{"formula": "BiAsSTe2", "sg": "R3m, rhombohedral", "case": "with the lattice vectors of BiSbSTe2", "xc": "PBE+D3(BJ)", "remark": "doubtful: the gap is so narrow that the bands may be crossed or inverted", "calculated smallest direct gap [eV]": 0.151}
{"formula": "HfTaNbN3", "sg": "P21/m, monoclinic", "xc": "PET-OMat-S (machine-learned potential)", "lowest optical phonon at the zone centre (negative if imaginary) [cm⁻¹]": 86.89}
{"formula": "Ga3As2Sb", "sg": "I-4m2, tetragonal", "xc": "HSEsol", "calculated smallest direct gap [eV]": 0.849}
{"formula": "In3PSb2", "sg": "Imm2", "xc": "r²SCAN+D3(BJ)", "shear modulus (Hill average) [GPa]": 25.94, "Young's modulus (Hill average) [GPa]": 66.74, "Poisson's ratio (Hill average)": 0.286, "Vickers hardness (empirical estimate) [GPa]": 3.917, "longitudinal speed of sound in a polycrystal [km/s]": 3.977}
{"formula": "NbWMo2Si8", "sg": "I-4m2, tetragonal", "xc": "AM05", "density of states within about 0.4 eV of the Fermi level [states/eV per atom]": 0.234}
{"formula": "silicon(IV) oxide (SiO2)", "sg": "P6222, hexagonal", "case": "+1.5% biaxial strain parallel to (0001)", "measured": "unstrained SiO2 (β-quartz, P6222): a = 5.01, c = 5.47 Å (high-temperature phase), density 2.53 g/cm³ (high-temperature phase)", "xc": "GGA-PBEsol", "lattice constant a [Å]": 5.160, "lattice constant c [Å]": 5.461, "density [g/cm³]": 2.377, "mean distance to the nearest neighbour [Å]": 1.621, "shortest distance from Si to its first shell of neighbours [Å]": 1.621, "longest distance from Si to its first shell of neighbours [Å]": 1.621}
{"formula": "ordered Ge0.5Si2.5N4", "sg": "Pm, monoclinic", "case": "biaxially strained by -3% in the (010) plane, cell otherwise fixed", "xc": "r²SCAN", "mean electron effective mass [electron masses]": 0.49}
{"formula": "Cu2InAlSe4", "sg": "I-4", "case": "+3% uniaxial strain along [100]", "xc": "GGA-PBEsol", "energy relative to the unstrained cell [meV/atom]": 2.822, "uniaxial stress, positive in tension [GPa]": 1.391}
{"formula": "Co2Si-type dinickel germanide", "case": "-1% biaxial strain parallel to (100)", "xc": "GGA-PBE", "lattice constant a [Å]": 5.235, "lattice constant b [Å]": 3.798, "lattice constant c [Å]": 7.214, "density [g/cm³]": 8.800, "mean distance to the nearest neighbour [Å]": 2.382, "shortest distance from Ni to its first shell of neighbours [Å]": 2.361}
{"formula": "FePt2Ni", "sg": "P2/m, monoclinic", "xc": "GGA-PBEsol", "net magnetic moment [μB per atom]": 1.07}
{"formula": "Au2SiP2", "sg": "Cmcm", "case": "at 1.5 GPa", "xc": "GGA-PBE", "volume [Å³ per atom]": 19.7}
{"formula": "ordered Ga0.75Al0.25Sb", "sg": "P-4m2, tetragonal", "xc": "PBEsol+D3", "calculated smallest direct gap [eV]": 0.376}
{"formula": "CrTi2TaC4", "sg": "Cmmm, orthorhombic", "case": "+2% [001] uniaxial strain", "xc": "GGA-PBE", "density of states within about 0.4 eV of the Fermi level [states/eV per atom]": 0.313, "largest spin moment on one atom [μB]": 1.569, "energy relative to the unstrained cell [meV/atom]": 5.360, "uniaxial stress, positive in tension [GPa]": 8.966}
{"formula": "NaMnH3", "sg": "Pm-3m, cubic", "case": "+1.5% biaxial strain parallel to (111)", "xc": "GGA-PBEsol", "remark": "not the ground state", "lattice constant a [Å]": 3.720, "density [g/cm³]": 2.613, "mean distance to the nearest neighbour [Å]": 2.010, "shortest distance from H to its first shell of neighbours [Å]": 1.860, "longest distance from H to its first shell of neighbours [Å]": 1.860, "strain normal to the (111) plane [%]": -0.824}
{"formula": "ordered Ga0.25Al0.75N", "sg": "C2/m, monoclinic", "case": "+2% biaxial strain parallel to (001)", "xc": "GGA-PBEsol", "longest distance from Ga to its first shell of neighbours [Å]": 1.931, "strain normal to the (001) plane [%]": -1.200}
{"formula": "rutile germanium(IV) oxide", "case": "+1% biaxial strain parallel to (001)", "measured": "unstrained GeO2 (P42/mnm): volume 9.20 Å³/atom (diffraction)", "xc": "rigid-ion Morse (force field)", "volume [Å³ per atom]": 9.5}
{"formula": "FeNi4", "sg": "C2/m, monoclinic", "xc": "GGA-PBE", "shortest distance from Fe to its first shell of neighbours [Å]": 2.491, "longest distance from Fe to its first shell of neighbours [Å]": 2.512}
{"formula": "ordered InSe0.5S0.5", "sg": "P21/m, monoclinic", "xc": "PBE+D3(BJ)", "lowest optical phonon at the zone centre (negative if imaginary) [cm⁻¹]": 33.19}
{"formula": "Ga4PN3", "sg": "P-43m, cubic", "xc": "GGA-PBE", "remark": "without LO-TO splitting", "highest zone-center phonon frequency [cm⁻¹]": 532}
{"formula": "TaSbO", "sg": "P21/c", "xc": "GGA-PBEsol", "volume [Å³ per atom]": 17.4}
{"formula": "Mg2BVO6", "sg": "R3", "xc": "GGA-PBEsol", "formation energy [eV per atom]": -2.55}
{"formula": "Cs2SrSnCl6", "sg": "P4/mmm, tetragonal", "xc": "GGA-PBEsol", "density [g/cm³]": 3.279, "mean distance to the nearest neighbour [Å]": 3.000, "lattice constant a [Å]": 5.575, "lattice constant c [Å]": 11.16, "mean distance from the Sr site to its 6 nearest neighbours [Å]": 2.799}
{"formula": "MgZn5S6", "sg": "Cm, monoclinic", "case": "pressure: 4 GPa", "xc": "GGA-PBE", "volume [Å³ per atom]": 19.6}
{"formula": "LuScSi2O7", "sg": "C2, monoclinic", "case": "pressure: 8 GPa", "xc": "GGA-PBEsol", "volume [Å³ per atom]": 11.4}